DFT results

| Compound | Symmetry | Case | expt. | Functional | Remark | Result |
|---|---|---|---|---|---|---|
| w-BN | - | - | BN (cubic, F-43m): refractive index 2.12; BN (hexagonal layered (hBN), P63/mmc): size of the birefringence 0.9 (single crystal, at 250 nm, optically negative, imaging spectroscopic ellipsometry); BN (phase not stated): electronic permittivity 4.5 | DFT (PBE) | - | lowest ω_opt(Γ) (< 0 if imaginary) 471.7 1/cm; orientationally averaged electronic relative permittivity ε_r,∞ 4.623; directionally averaged long-wavelength refractive index 2.150; birefringence (n_e − n_o) 0.038 |
| Au2BaO4 | #88 | - | volume 15.14 Å³/atom (diffraction) | DFT (PBEsol) | - | average volume per atom 15 Å³/atom |
| low cristobalite (SiO2) | - | - | SiO2 (amorphous, fused silica): band gap 8.9 eV | HSE06@PBE | - | calculated band gap 7.4 eV |
| Co2Fe | #187 | +2.4% (0001) biaxial strain, out-of-plane dimension fixed | - | EAM (force field) | - | strain energy per atom 14.00 meV atom⁻¹; mean biaxial stress (tension positive) 7.838 GPa |
| NiCoGeSi | #6 | - | - | DFT (PBE) | - | shortest center-to-vertex distance in the Si coordination polyhedron 2.273 Å; longest Si bond length in the first coordination shell 2.736 Å |
| Sr2ZrCN4 | C2/m | - | - | PET-MAD-S 1.6 (machine-learned potential) | - | ΔE_f 0.1 eV per atom |
| B2AlP3 | Imm2 | - | - | SevenNet-l3i5 (machine-learned potential) | - | average volume per atom 14 Å³/atom |
| SbTaCl8 | #3 | - | - | revPBE | - | calculated E_g (direct) 2.060 eV |
| GaCu2ScO4 | #12 | - | - | DFT-LDA | - | average volume per atom 12 Å³/atom |
| AgAu4 | #166 | - | - | EAM (force field) | - | average volume per atom 17 Å³/atom |
| PdFe2Co | P-6m2 | on the lattice of MnFe2Co | - | DFT (PBE) | - | Fermi-surface average of v_F 2.168 10⁵ m/s; max. atomic spin moment m_s 2.034 Bohr magnetons; polarization-averaged intraband plasma energy 5.333 eV; in-plane Drude plasma frequency 5.805 eV; bare c-axis plasma frequency ω_p,c 4.232 eV; bulk resistivity × MFP, directional mean 5.535 10⁻¹⁶ Ω m² |
| AlIrCu | #47 | - | - | DFT (PBE) | - | lowest ω_opt(Γ) (< 0 if imaginary) 85.66 1/cm |
| Al4CuPd | #123 | - | - | PET-OMat-S (machine-learned potential) | - | G_VRH 45.04 GPa; Hill-averaged Young's modulus 117.3 GPa; elastic stiffness constant C11 176.6 GPa; elastic stiffness constant C12 30.65 GPa; elastic stiffness constant C13 79.00 GPa; elastic stiffness constant C33 164.1 GPa |
| AlScGa4N6 | #8 | - | - | DFT (PBE) | - | average volume per atom 12 Å³/atom |
| AsTaF8 | #65 | - | - | HSE06@PBE | - | calculated E_g (direct) 4.553 eV |
| Sc3InN4 | Cmmm | +2% uniaxial strain along [001] | - | DFT (PBE) | - | longest In bond length in the first coordination shell 2.338 Å; average transverse strain -0.404 % |
| SnGe7Si4 | P3m1 | - | - | DFT (PBEsol) | - | average volume per atom 23 Å³/atom |
| AlInSb2 | #156 | - | - | DFT (PBEsol) | - | hole effective mass (harmonic mean over directions) 0.085 m_e; G_VRH 23.97 GPa; Hill-averaged Young's modulus 61.63 GPa; elastic stiffness constant C11 83.07 GPa; elastic stiffness constant C12 33.48 GPa |
| In2PSb | #115 | sheared by +2.4% between the [100] and [001] axes | - | DFT (PBEsol) | without LO-TO splitting | maximum zone-center phonon frequency (no LO-TO splitting) 277 1/cm |
| In2GaAs3 | #63 | - | - | LAK | - | density of states N(E) averaged over approximately E_F ± 0.4 eV 0.424 states/eV per atom |
| Ge3STe2 | #139 | - | - | MACE-MPA-0 (machine-learned potential) | - | compression modulus 53 GPa |
| AlPtMo6 | #200 | - | - | PET-OMAD-S (machine-learned potential) | - | average volume per atom 15 Å³/atom |
| Al5Sb4Bi | #119 | - | - | DFT (PBEsol) | - | hole effective mass (harmonic mean over directions) 0.124 m_e |
| GeSi7 | #38 | +1% (100) biaxial strain | - | DFT (PBEsol) | - | lattice parameter a 3.852 Å; length of lattice vector b 7.813 Å; c 11.03 Å; volumetric mass density 2.693 g/cm3; average nearest-neighbor distance 2.371 Å; shortest center-to-vertex distance in the Si coordination polyhedron 2.366 Å |